First-principles data

formula, symmetry, method, volume per atom [Å3/atom], expt.
rocksaline MgMoN2, -, DFT (PBE), 10, "volume = 9.68 Å³/atom (298 K, diffraction)"
Zr5TiO2, "P2_1, No. 4", r2SCAN meta-GGA, 17, -
YPtGa, "Pnma, No. 62", DFT (PBE), 20, -
KIn2Br3, "Cmcm, No. 63", r2SCAN+rVV10, 33, -
CsLiTe, Cmce, r2SCAN meta-GGA, 39, -
NbGa5, "P4/mmm, No. 123", DFT (PBE), 17, -
LaMnTl, "P4/nmm, No. 129", r2SCAN meta-GGA, 27, -
YCu2As2, P4/nmm, r2SCAN meta-GGA, 17, -
MgZn2-type ThMn2, -, r2SCAN meta-GGA, 20, -
BaCuF4, "Cmc2_1, No. 36", r2SCAN meta-GGA, 14, volume = 14.46 Å³/atom (diffraction)
CaBe2TeO6, "R-3, No. 148", r2SCAN meta-GGA, 11, -
SmBiS, P4/nmm, r2SCAN+rVV10, 28, -
Mg4ZnS5, "P3m1, No. 156", r2SCAN+rVV10, 18, -
SrHf3O7, "Cm, No. 8", r2SCAN meta-GGA, 13, -
CuNi(BO3)F, "Pc, No. 7", r2SCAN+U, 10, -
Rb2CoBr4, "P2_1/m, No. 11", r2SCAN+U, 36, "Rb2CoBr4 (Pnma): volume = 35.46 Å³/atom (293 K, diffraction)"